{"compound": "B20 RuGe", "system": "+0.75% (001) biaxial strain", "observed": "unstrained RuGe (B20 cubic, P213): band gap 0.15 eV (ceramic, electrical resistivity)", "method": "HSE06@PBE", "remark": "doubtful: the step to a band edge, which was taken from another method's bands, may not hold here", "calculated energy gap [eV]": 0.17}
{"compound": "Sn2SrCaTi4O12", "space_group": "I4/mmm", "method": "PBE0", "calculated energy gap [eV]": 3.08}
{"compound": "Ta3AlC2 MAX phase", "system": "+2% (0001) biaxial strain", "method": "RPBE", "calculated energy gap [eV]": 0.00}
{"compound": "orthorhombic NbTaV2Si4", "space_group": "Pmmm, #47", "system": "lattice parameters set to HfTaV2Si4 values", "method": "PBE", "calculated energy gap [eV]": 0.00}
{"compound": "zircon LuVO4", "observed": "band gap 3.79 eV (normal-incidence reflectance maximum)", "method": "HSEsol", "calculated energy gap [eV]": 4.34}
{"compound": "FeSi-type RuSi", "space_group": "P213", "system": "+1.5% uniaxial strain along [001]", "observed": "unstrained RuSi (P213): band gap 0.31 eV (activated resistivity)", "method": "PBE", "remark": "doubtful: the gap is so narrow that the bands may be crossed or inverted", "calculated energy gap [eV]": 0.14}
{"compound": "tetragonal Li2VSe2", "space_group": "P-4m2, #115", "method": "PBEsol", "calculated energy gap [eV]": 0.00}
{"compound": "SnGeSi6", "space_group": "P-42m", "method": "GW (G0W0@PBE)", "calculated energy gap [eV]": 0.55}